## KIrS2 [P3m1, no. 156]
WC results
calculated Eg^dir: 1.122 eV

## ZrSiO4 (zirconium silicate) [P4/nbm, no. 125]
HSE06 hybrid DFT results
calculated Eg^dir: 5.197 eV

## Ca2LaBiO6 [C2/m, no. 12]
HSE06 hybrid DFT results
calculated Eg^dir: 3.318 eV

## Sn2GeSi5 [P3m1, no. 156], (0001)-plane biaxial strain: -1.6%
HISS+SOC results
remark: doubtful
calculated Eg^dir: 0.599 eV

## AgAlTe2 (silver aluminum telluride) [I-42d, no. 122], pressure: 8 GPa
GLLB-SC results
calculated Eg^dir: 2.768 eV
experiment: AgAlTe2 (I-42d) at ambient pressure: band gap = 2.35 eV

## Rb4ClBr3 [Pm-3m], +2.4% uniaxial strain along [110]
DD-RSH-CAM results
calculated Eg^dir: 7.837 eV

## Zr3TiS8 [R-3m, no. 166]
r2SCANh results
calculated Eg^dir: 1.341 eV

## InAl3P2Sb2 [Cmm2, no. 35]
evGW@r2SCAN results
calculated Eg^dir: 1.245 eV